Calculated properties

When hexagonal indium gallium aluminum oxide In2GaAlO6 [P-6m2] is calculated with LDA, the computed maximum gap around the Fermi energy is 1.700 eV and the computed gap between the highest occupied and lowest unoccupied levels is 1.700 eV.
We ran GGA-PBEsol on wurtzite CdS [P63mc] and found that its isotropic shear modulus μ (Hill approximation) is 17.34 GPa, its isotropic Young's modulus in the Voigt–Reuss–Hill (VRH) scheme is 47.53 GPa, its elastic stiffness constant C11 is 85.77 GPa, its elastic stiffness constant C12 is 52.34 GPa, its elastic stiffness constant C13 is 45.03 GPa and its elastic stiffness constant C33 is 94.74 GPa. Experiment gives it a shear modulus of 15 GPa (hexagonal, polycrystal, 293 K), a Young's modulus of 45 GPa, a C11 of 84.31 GPa (B4 (α-ZnS type), 300 K), a C12 of 54 GPa, a C13 of 51 GPa and a C33 of 93.8 GPa.